DFT results

| compound | space group | method | V/N [A^3/atom] | experiment |
|---|---|---|---|---|
| Ir₂NW₃ | P4₁32, #213 | DFT-r2SCAN | 13.3 | - |
| BaLi₂Nb₂O₇ | C2/m, #12 | DFT-r2SCAN | 12.0 | - |
| AgBa₂InO₄ | P4/mmm, #123 | DFT-r2SCAN | 18.6 | - |
| Ca₂Cl₂Cu₂EuO₄ | I4/mmm, #139 | r2SCAN+U | 14.8 | - |
| Al₂CoV | P4/mmm, #123 | DFT-r2SCAN | 12.7 | - |
| Ir₆Zn₅Zr | Cmmm, #65 | DFT-r2SCAN | 14.2 | - |
| Al₂Se₄Zn | P4̄2m, #111 | DFT-r2SCAN | 23.9 | Al2Se4Zn (I-4): volume = 23.58 Å³/atom (diffraction) |
| Ag₂CuO₁₂P₄ | C2/c, #15 | r2SCAN+U | 12.8 | - |